Calculated properties

We ran SCAN+rVV10 on half-Heusler TaIrGe and found that its harmonic average of the effective mass of holes over crystal directions is 0.594 m_e. We ran SCAN+rVV10 on Au₂In₂BiSb [P-4m2] and found that its V/N is 24.8 Å³/atom. When W2SSe3 [P-3m1] is calculated with HSE (remark: doubtful: it includes the strain energy of another functional's geometry), the E_form is -0.35 eV per atom. When TiTaWAl [F-43m] is calculated with GGA-PBEsol, the V/N is 16.1 Å³/atom. We ran GGA-PBEsol on ordered Cd₀.₈Mg₀.₂Se₀.₈Te₀.₂ [Imm2] and found that its harmonic average of the effective mass of holes over crystal directions is 0.218 m_e. When ordered CdS₀.₆Se₀.₂Te₀.₂ [R3m] is calculated with HSE, the theoretical energy gap is 0.66 eV. When Ag4TeSe [P21] is calculated with DFT-LDA (remark: doubtful: it includes the strain energy of another functional's geometry), the mixing energy relative to Ag₂Te and Ag₂Se in the P212121 structure is 5.205 meV atom⁻¹. When ScHfN₂ [P6₃/mmc] is calculated with vdW-DF-cx (remark: doubtful: it includes the strain energy of another functional's geometry), the E_form is -2.27 eV per atom. When CaCd₂C₃N₆ [C2/m] is calculated with PET-OMAD-S (machine-learned potential), the arithmetic mean of the Voigt and Reuss shear moduli is 19.80 GPa, the polycrystalline Young's modulus (Hill) is 55.11 GPa, the max. Γ phonon freq. (computed cell) is 2040 cm⁻¹, the mixing energy relative to CdCN₂ and CaCN₂ in the R-3m structure is -0.256 meV atom⁻¹, the ν_VRH is 0.391 and the polycrystalline longitudinal sound velocity is 5.282 km s⁻¹. When WSTe [P-6m2] is calculated with HSE06+D3(BJ) (remark: doubtful), the theoretical energy gap is 0.27 eV. When KRhF₆ [R-3] (at p = 10 GPa) is calculated with GGA-PBEsol, the V/N is 11.4 Å³/atom. When double perovskite Cs₂NaScBr₆ is calculated with HSE, the density is 3.857 g cm⁻³, the average nearest-neighbor distance is 2.942 Å, the a-axis length is 11.19 Å and the average distance from the Sc site to its 6 nearest neighbors is 2.652 Å. In experiments on Cs2NaScBr6 (Fm-3m), a = 11.07 Å (elpasolite (cubic K2NaAlF6 type), powder X-ray diffraction). When PtS [P4₂/m] (-0.75% equibiaxial strain in (001)) is calculated with r²SCAN, the V/N is 17.1 Å³/atom. Experiment gives unstrained PtS (P42/mmc) a volume of 18.36 Å³/atom (diffraction). When YIn₂Sc₃O₆ [C2/m] is calculated with MACE-MPA-0 (machine-learned potential), the V/N is 16.5 Å³/atom. When TiTa [Imma] is calculated with SOGGA, the V/N is 16.9 Å³/atom. We ran HSE06+D3 on ordered GaTe₀.₅S₀.₅ [P6₃mc] (+2.4% equibiaxial strain in (0001)) and found that its a-axis length is 3.937 Å, its c-axis length is 16.52 Å, its density is 4.479 g cm⁻³, its average nearest-neighbor distance is 2.493 Å, its shortest bond length from Te to its first coordination sphere is 2.623 Å and its d_max from Te to its first coordination shell is 2.623 Å. We ran GGA-PBEsol on ordered In₀.₂₅Ga₀.₇₅N [R3m] (remark: without LO-TO splitting) and found that its highest optical phonon frequency at Γ is 709 cm⁻¹. When TlIn₃H₄S₄ [P1] is calculated with vdW-DF-cx, the theoretical smallest direct gap is 1.298 eV. When Y3ZnCu2 [P4/mmm] is calculated with HSE12, the wavenumber of the lowest-lying optical phonon at the Brillouin zone centre (negative if imaginary) is 71.92 cm⁻¹. When Sr₂CaO₃ [P-3m1] is calculated with HSE, the theoretical smallest direct gap is 5.065 eV. When Au₅Al [Cmmm] is calculated with HSE, the theoretical energy gap is 0.00 eV. When titanite-type CaAlTaO₅ is calculated with MACE-MPA-0 (machine-learned potential), the V/N is 13.1 Å³/atom. As measured, CaAlTaO5 (P21/c) has a volume of 12.47 Å³/atom (170 K, diffraction). We ran r²SCAN on Tl₃OI [Pm-3m] (remark: doubtful) and found that its wavenumber of the lowest-lying optical phonon at the Brillouin zone centre (negative if imaginary) is -333.9 cm⁻¹. We ran HSE on NbWPt₂ [Pmmm] and found that its theoretical energy gap is 0.00 eV. We ran r²SCAN on InAl₂NP₂ [Imm2] (at p = 2 GPa) and found that its a-axis length is 3.745 Å, its lattice constant b is 11.00 Å, its c-axis length is 5.222 Å, its density is 3.779 g cm⁻³, its average nearest-neighbor distance is 2.086 Å and its shortest bond length from In to its first coordination sphere is 2.244 Å. We ran GGA-PBEsol on SrAg2Se2 [R-3m] and found that its V/N is 23.0 Å³/atom. We ran r2SCAN+rVV10 on NiSe2 [P-3m1] (-2.4% biaxial strain in the (0001) plane) and found that its density of states within about 0.2 eV of the Fermi energy is 0.449 states/eV per atom, its Fermi-surface average of v_F is 4.848 10⁵ m/s, its strain energy per atom is 13.07 meV atom⁻¹ and its mean in-plane normal stress in the tension-positive convention is -4.745 GPa. We ran BEEF-vdW on MgTiIrRh [F-43m] (remark: without LO-TO splitting) and found that its highest optical phonon frequency at Γ is 332 cm⁻¹. We ran r²SCAN on YTi₂N₃ [I4/mmm] and found that its wavenumber of the lowest-lying optical phonon at the Brillouin zone centre (negative if imaginary) is 186.0 cm⁻¹. When Mg2AgAlS4 [I-42m] is calculated with r²SCAN, the theoretical energy gap is 2.95 eV. We ran GGA-PBEsol on Mo₂AuC [R-3m] and found that its wavenumber of the lowest-lying optical phonon at the Brillouin zone centre (negative if imaginary) is 68.97 cm⁻¹, its ρ_ab (phonon-limited, 300 K) is 34.03 μΩ·cm, its e-ph resistivity at 300 K (I ∥ c) is 27.20 μΩ·cm, its EPC constant λ is 0.631 and its mean free path of electrons at 300 K is 3.360 nm. When stannite Cu₂ZnGeSe₄ [I-42m] (-1% equibiaxial strain in (001)) is calculated with DFT-LDA, the theoretical energy gap is 0.00 eV. Experiment gives unstrained Cu2ZnGeSe4 (I-4) a band gap of 1.38 eV (powder, diffuse reflectance).